First-principles data

Boltzmann equation in PET-MAD, on a structure that the potential relaxed and DFT didn't run on LiZn2GaO4 in Pmn21, orthorhombic, temperature: 300 finished: relative coherence contribution to the lattice thermal conductivity at 300 K (BTE, machine-learned potential) = 0.95 %, 4-phonon scattering normalised by total scattering for heat-transporting modes at 300 K (phonon Boltzmann equation, MLFF) = 6.7 %, MFP below which phonons contribute 50% of κ_lat at 300 K (ML potential, BTE) = 120.8 nm, lattice thermal conductivity along the a axis at 300 K from the Boltzmann transport equation with a machine learning interatomic potential = 19.34 W/(m K), lattice thermal conductivity κ_b at 300 K from BTE calculations with an ML potential = 19.91 W/(m K), κ_ph ∥ c (300 K, BTE, ML potential) = 19.87 W/(m K)
Boltzmann equation in PET-MAD, on a structure that the potential relaxed and DFT didn't run on SrPtO3 in Cmcm, orthorhombic, temperature: 300 finished: relative coherence contribution to the lattice thermal conductivity at 300 K (BTE, machine-learned potential) = 0.55 %, 4-phonon scattering normalised by total scattering for heat-transporting modes at 300 K (phonon Boltzmann equation, MLFF) = 6.0 %, MFP below which phonons contribute 50% of κ_lat at 300 K (ML potential, BTE) = 62.9 nm, lattice thermal conductivity along the a axis at 300 K from the Boltzmann transport equation with a machine learning interatomic potential = 47.43 W/(m K), lattice thermal conductivity κ_b at 300 K from BTE calculations with an ML potential = 14.10 W/(m K), κ_ph ∥ c (300 K, BTE, ML potential) = 24.92 W/(m K)
Boltzmann equation in PET-MAD, on a structure that the potential relaxed and DFT didn't run on TlBaMg3V3O12 in C2/c, temperature: 300 finished: relative coherence contribution to the lattice thermal conductivity at 300 K (BTE, machine-learned potential) = 40.58 %, 4-phonon scattering normalised by total scattering for heat-transporting modes at 300 K (phonon Boltzmann equation, MLFF) = 7.7 %, MFP below which phonons contribute 50% of κ_lat at 300 K (ML potential, BTE) = 4.9 nm, lattice thermal conductivity along the a axis at 300 K from the Boltzmann transport equation with a machine learning interatomic potential = 1.34 W/(m K), lattice thermal conductivity κ_b at 300 K from BTE calculations with an ML potential = 1.10 W/(m K), κ_ph ∥ c (300 K, BTE, ML potential) = 1.63 W/(m K)
Boltzmann equation in PET-MAD, on a structure that the potential relaxed and DFT didn't run on CaTiPd2Bi2 in I-42d, tetragonal, temperature: 300 finished: relative coherence contribution to the lattice thermal conductivity at 300 K (BTE, machine-learned potential) = 3.00 %, 4-phonon scattering normalised by total scattering for heat-transporting modes at 300 K (phonon Boltzmann equation, MLFF) = 8.0 %, MFP below which phonons contribute 50% of κ_lat at 300 K (ML potential, BTE) = 48.9 nm, lattice thermal conductivity along the a axis at 300 K from the Boltzmann transport equation with a machine learning interatomic potential = 2.64 W/(m K), lattice thermal conductivity κ_b at 300 K from BTE calculations with an ML potential = 2.64 W/(m K), κ_ph ∥ c (300 K, BTE, ML potential) = 2.50 W/(m K)
Boltzmann equation in PET-MAD, on a structure that the potential relaxed and DFT didn't run on FePtSb2Te2 in P21, monoclinic, temperature: 300 finished: relative coherence contribution to the lattice thermal conductivity at 300 K (BTE, machine-learned potential) = 1.00 %, 4-phonon scattering normalised by total scattering for heat-transporting modes at 300 K (phonon Boltzmann equation, MLFF) = 3.0 %, MFP below which phonons contribute 50% of κ_lat at 300 K (ML potential, BTE) = 85.4 nm, lattice thermal conductivity along the a axis at 300 K from the Boltzmann transport equation with a machine learning interatomic potential = 10.14 W/(m K), lattice thermal conductivity κ_b at 300 K from BTE calculations with an ML potential = 10.49 W/(m K), κ_ph ∥ c (300 K, BTE, ML potential) = 10.57 W/(m K)
Boltzmann equation in PET-MAD, on a structure that the potential relaxed and DFT didn't run on AlVO4 in Cmcm, orthorhombic, temperature: 300 finished: relative coherence contribution to the lattice thermal conductivity at 300 K (BTE, machine-learned potential) = 2.00 %, 4-phonon scattering normalised by total scattering for heat-transporting modes at 300 K (phonon Boltzmann equation, MLFF) = 3.7 %, MFP below which phonons contribute 50% of κ_lat at 300 K (ML potential, BTE) = 43.6 nm, lattice thermal conductivity along the a axis at 300 K from the Boltzmann transport equation with a machine learning interatomic potential = 25.29 W/(m K), lattice thermal conductivity κ_b at 300 K from BTE calculations with an ML potential = 21.97 W/(m K), κ_ph ∥ c (300 K, BTE, ML potential) = 18.70 W/(m K)
Boltzmann equation in PET-MAD, on a structure that the potential relaxed and DFT didn't run on La3BiThO4Te in P4/nmm, tetragonal, temperature: 300 finished: relative coherence contribution to the lattice thermal conductivity at 300 K (BTE, machine-learned potential) = 2.90 %, 4-phonon scattering normalised by total scattering for heat-transporting modes at 300 K (phonon Boltzmann equation, MLFF) = 9.7 %, MFP below which phonons contribute 50% of κ_lat at 300 K (ML potential, BTE) = 29.3 nm, lattice thermal conductivity along the a axis at 300 K from the Boltzmann transport equation with a machine learning interatomic potential = 9.60 W/(m K), lattice thermal conductivity κ_b at 300 K from BTE calculations with an ML potential = 9.60 W/(m K), κ_ph ∥ c (300 K, BTE, ML potential) = 1.93 W/(m K)
Boltzmann equation in PET-MAD, on a structure that the potential relaxed and DFT didn't run on BeAl2Te4 in Amm2, orthorhombic, temperature: 300 finished: relative coherence contribution to the lattice thermal conductivity at 300 K (BTE, machine-learned potential) = 1.00 %, 4-phonon scattering normalised by total scattering for heat-transporting modes at 300 K (phonon Boltzmann equation, MLFF) = 11.0 %, MFP below which phonons contribute 50% of κ_lat at 300 K (ML potential, BTE) = 26.8 nm, lattice thermal conductivity along the a axis at 300 K from the Boltzmann transport equation with a machine learning interatomic potential = 7.32 W/(m K), lattice thermal conductivity κ_b at 300 K from BTE calculations with an ML potential = 3.43 W/(m K), κ_ph ∥ c (300 K, BTE, ML potential) = 2.23 W/(m K)
Boltzmann equation in PET-OMat, on a structure that the potential relaxed and DFT didn't run on GaSClO4 in C2/c, monoclinic, temperature: 300 finished: relative coherence contribution to the lattice thermal conductivity at 300 K (BTE, machine-learned potential) = 20.37 %, 4-phonon scattering normalised by total scattering for heat-transporting modes at 300 K (phonon Boltzmann equation, MLFF) = 29.3 %, MFP below which phonons contribute 50% of κ_lat at 300 K (ML potential, BTE) = 5.6 nm, lattice thermal conductivity along the a axis at 300 K from the Boltzmann transport equation with a machine learning interatomic potential = 2.17 W/(m K), lattice thermal conductivity κ_b at 300 K from BTE calculations with an ML potential = 1.26 W/(m K), κ_ph ∥ c (300 K, BTE, ML potential) = 1.77 W/(m K)
Boltzmann equation in PET-MAD, on a structure that the potential relaxed and DFT didn't run on MgGeTeO6 in P42nm, tetragonal, temperature: 300, grain: 20 finished: relative coherence contribution to the lattice thermal conductivity at 300 K (BTE, machine-learned potential) = 1.45 %, 4-phonon scattering normalised by total scattering for heat-transporting modes at 300 K (phonon Boltzmann equation, MLFF) = 2.7 %, MFP below which phonons contribute 50% of κ_lat at 300 K (ML potential, BTE) = 79.2 nm, lattice thermal conductivity along the a axis at 300 K from the Boltzmann transport equation with a machine learning interatomic potential = 21.50 W/(m K), lattice thermal conductivity κ_b at 300 K from BTE calculations with an ML potential = 21.50 W/(m K), κ_ph ∥ c (300 K, BTE, ML potential) = 25.98 W/(m K)
Boltzmann equation in PET-MAD, on a structure that the potential relaxed and DFT didn't run on Bi4CuRh4SnIr3Te3Se8 in R3, temperature: 300 finished: relative coherence contribution to the lattice thermal conductivity at 300 K (BTE, machine-learned potential) = 7.42 %, 4-phonon scattering normalised by total scattering for heat-transporting modes at 300 K (phonon Boltzmann equation, MLFF) = 10.7 %, MFP below which phonons contribute 50% of κ_lat at 300 K (ML potential, BTE) = 64.9 nm, lattice thermal conductivity along the a axis at 300 K from the Boltzmann transport equation with a machine learning interatomic potential = 2.12 W/(m K), lattice thermal conductivity κ_b at 300 K from BTE calculations with an ML potential = 2.12 W/(m K), κ_ph ∥ c (300 K, BTE, ML potential) = 2.72 W/(m K)
Boltzmann equation in PET-MAD, on a structure that the potential relaxed and DFT didn't run on CsRbCuAuO2 in P4/mmm, tetragonal, temperature: 300 finished: relative coherence contribution to the lattice thermal conductivity at 300 K (BTE, machine-learned potential) = 20.00 %, 4-phonon scattering normalised by total scattering for heat-transporting modes at 300 K (phonon Boltzmann equation, MLFF) = 11.0 %, MFP below which phonons contribute 50% of κ_lat at 300 K (ML potential, BTE) = 9.7 nm, lattice thermal conductivity along the a axis at 300 K from the Boltzmann transport equation with a machine learning interatomic potential = 0.65 W/(m K), lattice thermal conductivity κ_b at 300 K from BTE calculations with an ML potential = 0.65 W/(m K), κ_ph ∥ c (300 K, BTE, ML potential) = 0.82 W/(m K)
Boltzmann equation in PET-MAD, on a structure that the potential relaxed and DFT didn't run on ZnCo2O4 in Fd-3m, temperature: 300 finished: relative coherence contribution to the lattice thermal conductivity at 300 K (BTE, machine-learned potential) = 1.43 %, 4-phonon scattering normalised by total scattering for heat-transporting modes at 300 K (phonon Boltzmann equation, MLFF) = 3.6 %, MFP below which phonons contribute 50% of κ_lat at 300 K (ML potential, BTE) = 173.8 nm, lattice thermal conductivity along the a axis at 300 K from the Boltzmann transport equation with a machine learning interatomic potential = 54.65 W/(m K), lattice thermal conductivity κ_b at 300 K from BTE calculations with an ML potential = 54.65 W/(m K), κ_ph ∥ c (300 K, BTE, ML potential) = 54.65 W/(m K)
Boltzmann equation in PET-MAD, on a structure that the potential relaxed and DFT didn't run on NaHf3Pt3CuSn2Sb2 in R3m, rhombohedral, temperature: 300 finished: relative coherence contribution to the lattice thermal conductivity at 300 K (BTE, machine-learned potential) = 1.96 %, 4-phonon scattering normalised by total scattering for heat-transporting modes at 300 K (phonon Boltzmann equation, MLFF) = 5.2 %, MFP below which phonons contribute 50% of κ_lat at 300 K (ML potential, BTE) = 29.0 nm, lattice thermal conductivity along the a axis at 300 K from the Boltzmann transport equation with a machine learning interatomic potential = 5.54 W/(m K), lattice thermal conductivity κ_b at 300 K from BTE calculations with an ML potential = 5.54 W/(m K), κ_ph ∥ c (300 K, BTE, ML potential) = 2.00 W/(m K)
Boltzmann equation in PET-OMat, on a structure that the potential relaxed and DFT didn't run on Hg3UO6 in R-3, rhombohedral, temperature: 300 finished: relative coherence contribution to the lattice thermal conductivity at 300 K (BTE, machine-learned potential) = 27.16 %, 4-phonon scattering normalised by total scattering for heat-transporting modes at 300 K (phonon Boltzmann equation, MLFF) = 16.1 %, MFP below which phonons contribute 50% of κ_lat at 300 K (ML potential, BTE) = 8.6 nm, lattice thermal conductivity along the a axis at 300 K from the Boltzmann transport equation with a machine learning interatomic potential = 1.07 W/(m K), lattice thermal conductivity κ_b at 300 K from BTE calculations with an ML potential = 1.07 W/(m K), κ_ph ∥ c (300 K, BTE, ML potential) = 0.64 W/(m K)
Boltzmann equation in PET-MAD, on a structure that the potential relaxed and DFT didn't run on ordered Mg0.8Zn0.2S in I-4m2, tetragonal, temperature: 300, grain: 20 finished: relative coherence contribution to the lattice thermal conductivity at 300 K (BTE, machine-learned potential) = 0.99 %, 4-phonon scattering normalised by total scattering for heat-transporting modes at 300 K (phonon Boltzmann equation, MLFF) = 9.0 %, MFP below which phonons contribute 50% of κ_lat at 300 K (ML potential, BTE) = 67.9 nm, lattice thermal conductivity along the a axis at 300 K from the Boltzmann transport equation with a machine learning interatomic potential = 21.43 W/(m K), lattice thermal conductivity κ_b at 300 K from BTE calculations with an ML potential = 21.43 W/(m K), κ_ph ∥ c (300 K, BTE, ML potential) = 12.41 W/(m K)
Boltzmann equation in PET-MAD, on a structure that the potential relaxed and DFT didn't run on MgTiSb2O8 in Cmmm, orthorhombic, temperature: 300, grain: 20 finished: relative coherence contribution to the lattice thermal conductivity at 300 K (BTE, machine-learned potential) = 1.74 %, 4-phonon scattering normalised by total scattering for heat-transporting modes at 300 K (phonon Boltzmann equation, MLFF) = 3.4 %, MFP below which phonons contribute 50% of κ_lat at 300 K (ML potential, BTE) = 58.3 nm, lattice thermal conductivity along the a axis at 300 K from the Boltzmann transport equation with a machine learning interatomic potential = 15.15 W/(m K), lattice thermal conductivity κ_b at 300 K from BTE calculations with an ML potential = 22.10 W/(m K), κ_ph ∥ c (300 K, BTE, ML potential) = 28.96 W/(m K)
Boltzmann equation in PET-MAD, on a structure that the potential relaxed and DFT didn't run on CaBe2As2 in P-3m1, trigonal, temperature: 300, grain: 50 finished: relative coherence contribution to the lattice thermal conductivity at 300 K (BTE, machine-learned potential) = 0.45 %, 4-phonon scattering normalised by total scattering for heat-transporting modes at 300 K (phonon Boltzmann equation, MLFF) = 13.9 %, MFP below which phonons contribute 50% of κ_lat at 300 K (ML potential, BTE) = 48.9 nm, lattice thermal conductivity along the a axis at 300 K from the Boltzmann transport equation with a machine learning interatomic potential = 28.71 W/(m K), lattice thermal conductivity κ_b at 300 K from BTE calculations with an ML potential = 28.71 W/(m K), κ_ph ∥ c (300 K, BTE, ML potential) = 15.10 W/(m K)
Boltzmann equation in PET-MAD, on a structure that the potential relaxed and DFT didn't run on CsZnAl2As3 in P42/mmc, tetragonal, temperature: 300 finished: relative coherence contribution to the lattice thermal conductivity at 300 K (BTE, machine-learned potential) = 2.13 %, 4-phonon scattering normalised by total scattering for heat-transporting modes at 300 K (phonon Boltzmann equation, MLFF) = 9.1 %, MFP below which phonons contribute 50% of κ_lat at 300 K (ML potential, BTE) = 89.0 nm, lattice thermal conductivity along the a axis at 300 K from the Boltzmann transport equation with a machine learning interatomic potential = 5.64 W/(m K), lattice thermal conductivity κ_b at 300 K from BTE calculations with an ML potential = 5.64 W/(m K), κ_ph ∥ c (300 K, BTE, ML potential) = 6.03 W/(m K)
Boltzmann equation in PET-MAD, on a structure that the potential relaxed and DFT didn't run on MgZrO3 in R-3, rhombohedral, temperature: 300 finished: relative coherence contribution to the lattice thermal conductivity at 300 K (BTE, machine-learned potential) = 5.75 %, 4-phonon scattering normalised by total scattering for heat-transporting modes at 300 K (phonon Boltzmann equation, MLFF) = 4.5 %, MFP below which phonons contribute 50% of κ_lat at 300 K (ML potential, BTE) = 42.3 nm, lattice thermal conductivity along the a axis at 300 K from the Boltzmann transport equation with a machine learning interatomic potential = 8.59 W/(m K), lattice thermal conductivity κ_b at 300 K from BTE calculations with an ML potential = 8.59 W/(m K), κ_ph ∥ c (300 K, BTE, ML potential) = 8.85 W/(m K)
Boltzmann equation in PET-MAD, on a structure that the potential relaxed and DFT didn't run on ordered Mg0.375Cd0.625Se2 in R-3, rhombohedral, temperature: 300 finished: relative coherence contribution to the lattice thermal conductivity at 300 K (BTE, machine-learned potential) = 17.15 %, 4-phonon scattering normalised by total scattering for heat-transporting modes at 300 K (phonon Boltzmann equation, MLFF) = 7.0 %, MFP below which phonons contribute 50% of κ_lat at 300 K (ML potential, BTE) = 36.0 nm, lattice thermal conductivity along the a axis at 300 K from the Boltzmann transport equation with a machine learning interatomic potential = 1.39 W/(m K), lattice thermal conductivity κ_b at 300 K from BTE calculations with an ML potential = 1.39 W/(m K), κ_ph ∥ c (300 K, BTE, ML potential) = 1.38 W/(m K)
Boltzmann equation in PET-MAD, on a structure that the potential relaxed and DFT didn't run on Y3Sc2Ga3O12 in Ia-3d, cubic, temperature: 300 finished: relative coherence contribution to the lattice thermal conductivity at 300 K (BTE, machine-learned potential) = 14.46 %, 4-phonon scattering normalised by total scattering for heat-transporting modes at 300 K (phonon Boltzmann equation, MLFF) = 2.8 %, MFP below which phonons contribute 50% of κ_lat at 300 K (ML potential, BTE) = 78.1 nm, lattice thermal conductivity along the a axis at 300 K from the Boltzmann transport equation with a machine learning interatomic potential = 6.70 W/(m K), lattice thermal conductivity κ_b at 300 K from BTE calculations with an ML potential = 6.70 W/(m K), κ_ph ∥ c (300 K, BTE, ML potential) = 6.70 W/(m K); vs measured: thermal conductivity = 8.3 W/(m K) (garnet, single crystal, 300 K, undoped)
Boltzmann equation in PET-MAD, on a structure that the potential relaxed and DFT didn't run on defect chalcopyrite CdAl2Te4, temperature: 300 finished: relative coherence contribution to the lattice thermal conductivity at 300 K (BTE, machine-learned potential) = 1.00 %, 4-phonon scattering normalised by total scattering for heat-transporting modes at 300 K (phonon Boltzmann equation, MLFF) = 9.0 %, MFP below which phonons contribute 50% of κ_lat at 300 K (ML potential, BTE) = 92.6 nm, lattice thermal conductivity along the a axis at 300 K from the Boltzmann transport equation with a machine learning interatomic potential = 3.61 W/(m K), lattice thermal conductivity κ_b at 300 K from BTE calculations with an ML potential = 3.61 W/(m K), κ_ph ∥ c (300 K, BTE, ML potential) = 4.07 W/(m K)
Boltzmann equation in PET-OMat, on a structure that the potential relaxed and DFT didn't run on BaSrCe2As4 in Imma, temperature: 300 finished: relative coherence contribution to the lattice thermal conductivity at 300 K (BTE, machine-learned potential) = 4.07 %, 4-phonon scattering normalised by total scattering for heat-transporting modes at 300 K (phonon Boltzmann equation, MLFF) = 10.8 %, MFP below which phonons contribute 50% of κ_lat at 300 K (ML potential, BTE) = 32.3 nm, lattice thermal conductivity along the a axis at 300 K from the Boltzmann transport equation with a machine learning interatomic potential = 6.28 W/(m K), lattice thermal conductivity κ_b at 300 K from BTE calculations with an ML potential = 5.50 W/(m K), κ_ph ∥ c (300 K, BTE, ML potential) = 5.82 W/(m K)
Boltzmann equation in PET-MAD, on a structure that the potential relaxed and DFT didn't run on Sc2O3 in Ia-3, cubic, temperature: 300 finished: relative coherence contribution to the lattice thermal conductivity at 300 K (BTE, machine-learned potential) = 9.42 %, 4-phonon scattering normalised by total scattering for heat-transporting modes at 300 K (phonon Boltzmann equation, MLFF) = 2.6 %, MFP below which phonons contribute 50% of κ_lat at 300 K (ML potential, BTE) = 72.5 nm, lattice thermal conductivity along the a axis at 300 K from the Boltzmann transport equation with a machine learning interatomic potential = 12.63 W/(m K), lattice thermal conductivity κ_b at 300 K from BTE calculations with an ML potential = 12.63 W/(m K), κ_ph ∥ c (300 K, BTE, ML potential) = 12.63 W/(m K); vs measured: thermal conductivity = 17 W/(m K) (bixbyite, 298 K), thermal conductivity = 16.5 W/(m K) (295 K)
Boltzmann equation in PET-MAD, on a structure that the potential relaxed and DFT didn't run on Sn2GeTeSe2 in Pnma, orthorhombic, temperature: 300 finished: relative coherence contribution to the lattice thermal conductivity at 300 K (BTE, machine-learned potential) = 8.51 %, 4-phonon scattering normalised by total scattering for heat-transporting modes at 300 K (phonon Boltzmann equation, MLFF) = 13.3 %, MFP below which phonons contribute 50% of κ_lat at 300 K (ML potential, BTE) = 15.1 nm, lattice thermal conductivity along the a axis at 300 K from the Boltzmann transport equation with a machine learning interatomic potential = 0.39 W/(m K), lattice thermal conductivity κ_b at 300 K from BTE calculations with an ML potential = 3.27 W/(m K), κ_ph ∥ c (300 K, BTE, ML potential) = 1.08 W/(m K)
Boltzmann equation in PET-MAD, on a structure that the potential relaxed and DFT didn't run on La4Se2O7 in P-1, triclinic, temperature: 300 finished: relative coherence contribution to the lattice thermal conductivity at 300 K (BTE, machine-learned potential) = 35.99 %, 4-phonon scattering normalised by total scattering for heat-transporting modes at 300 K (phonon Boltzmann equation, MLFF) = 20.3 %, MFP below which phonons contribute 50% of κ_lat at 300 K (ML potential, BTE) = 8.0 nm, lattice thermal conductivity along the a axis at 300 K from the Boltzmann transport equation with a machine learning interatomic potential = 1.41 W/(m K), lattice thermal conductivity κ_b at 300 K from BTE calculations with an ML potential = 1.44 W/(m K), κ_ph ∥ c (300 K, BTE, ML potential) = 0.83 W/(m K)
Boltzmann equation in PET-MAD, on a structure that the potential relaxed and DFT didn't run on Cs2ZnSnTe4 in C2/c, monoclinic, temperature: 300 finished: relative coherence contribution to the lattice thermal conductivity at 300 K (BTE, machine-learned potential) = 41.00 %, 4-phonon scattering normalised by total scattering for heat-transporting modes at 300 K (phonon Boltzmann equation, MLFF) = 14.0 %, MFP below which phonons contribute 50% of κ_lat at 300 K (ML potential, BTE) = 12.8 nm, lattice thermal conductivity along the a axis at 300 K from the Boltzmann transport equation with a machine learning interatomic potential = 0.30 W/(m K), lattice thermal conductivity κ_b at 300 K from BTE calculations with an ML potential = 0.30 W/(m K), κ_ph ∥ c (300 K, BTE, ML potential) = 0.18 W/(m K)
Boltzmann equation in PET-MAD, on a structure that the potential relaxed and DFT didn't run on ordered Mg0.5Zn0.5Se in P-4m2, tetragonal, temperature: 300 finished: relative coherence contribution to the lattice thermal conductivity at 300 K (BTE, machine-learned potential) = 0.28 %, 4-phonon scattering normalised by total scattering for heat-transporting modes at 300 K (phonon Boltzmann equation, MLFF) = 15.6 %, MFP below which phonons contribute 50% of κ_lat at 300 K (ML potential, BTE) = 122.5 nm, lattice thermal conductivity along the a axis at 300 K from the Boltzmann transport equation with a machine learning interatomic potential = 18.03 W/(m K), lattice thermal conductivity κ_b at 300 K from BTE calculations with an ML potential = 18.03 W/(m K), κ_ph ∥ c (300 K, BTE, ML potential) = 15.82 W/(m K)
Boltzmann equation in PET-MAD, on a structure that the potential relaxed and DFT didn't run on NaGaAlSnAs3 in R3m, temperature: 300 finished: relative coherence contribution to the lattice thermal conductivity at 300 K (BTE, machine-learned potential) = 0.90 %, 4-phonon scattering normalised by total scattering for heat-transporting modes at 300 K (phonon Boltzmann equation, MLFF) = 11.3 %, MFP below which phonons contribute 50% of κ_lat at 300 K (ML potential, BTE) = 31.5 nm, lattice thermal conductivity along the a axis at 300 K from the Boltzmann transport equation with a machine learning interatomic potential = 8.75 W/(m K), lattice thermal conductivity κ_b at 300 K from BTE calculations with an ML potential = 8.75 W/(m K), κ_ph ∥ c (300 K, BTE, ML potential) = 1.59 W/(m K)
Boltzmann equation in PET-MAD, on a structure that the potential relaxed and DFT didn't run on BeAl2SiN4 in Pmn21, orthorhombic, temperature: 300 finished: relative coherence contribution to the lattice thermal conductivity at 300 K (BTE, machine-learned potential) = 0.28 %, 4-phonon scattering normalised by total scattering for heat-transporting modes at 300 K (phonon Boltzmann equation, MLFF) = 1.8 %, MFP below which phonons contribute 50% of κ_lat at 300 K (ML potential, BTE) = 141.6 nm, lattice thermal conductivity along the a axis at 300 K from the Boltzmann transport equation with a machine learning interatomic potential = 67.36 W/(m K), lattice thermal conductivity κ_b at 300 K from BTE calculations with an ML potential = 90.62 W/(m K), κ_ph ∥ c (300 K, BTE, ML potential) = 88.91 W/(m K)
Boltzmann equation in PET-MAD, on a structure that the potential relaxed and DFT didn't run on VPO5 in P-4, temperature: 300 finished: relative coherence contribution to the lattice thermal conductivity at 300 K (BTE, machine-learned potential) = 17.73 %, 4-phonon scattering normalised by total scattering for heat-transporting modes at 300 K (phonon Boltzmann equation, MLFF) = 13.8 %, MFP below which phonons contribute 50% of κ_lat at 300 K (ML potential, BTE) = 10.4 nm, lattice thermal conductivity along the a axis at 300 K from the Boltzmann transport equation with a machine learning interatomic potential = 4.56 W/(m K), lattice thermal conductivity κ_b at 300 K from BTE calculations with an ML potential = 4.56 W/(m K), κ_ph ∥ c (300 K, BTE, ML potential) = 2.35 W/(m K)